First-principles data

- Pt3Fe in P4/mmm, +2.4% biaxial strain in the (001) plane: LDA (VWN) density of states within about 0.4 eV of the Fermi level 1.014 states/eV per atom, largest spin moment on one atom 3.276 μB [lab value: unstrained Pt3Fe (Cu3Au type, Pm-3m): ordered moment 3.3 μB (for Fe, atomically ordered, neutron diffraction)]
- Pb$_{2}$SiN$_{2}$Cl$_{2}$ in C2/m, No. 12: rVV10 volume 22.3 Å³ per atom
- LiF in Fm-3m, at 2.5 GPa: WC volume 8.1 Å³ per atom [lab value: LiF (Fm-3m) at ambient pressure: volume 8.17 Å³/atom (diffraction)]
- Cd2Ti2P3Cl3 in C2/m, at 3 GPa: PBEsol0 theoretical smallest direct gap 1.884 eV
- ordered InTe$_{0.5}$Se$_{0.5}$ in R3m, No. 160: revPBE+D3(BJ) energy of formation -0.33 eV per atom
- SrZrO3 in P4mm, at 3 GPa: PET-OMat-S (machine-learned potential) volume 14.3 Å³ per atom [lab value: SrZrO3 (Pnma) at ambient pressure: volume 13.79 Å³/atom (diffraction)]
- Si$_{2}$CGe in R3m, No. 160, -0.5% uniaxial deformation along [0001]: GGA-PBE volume 15.5 Å³ per atom
- C15 CaAl2 in Fd-3m, at 2 GPa: LDA density of states within about 0.2 eV of the Fermi level 0.471 states/eV per atom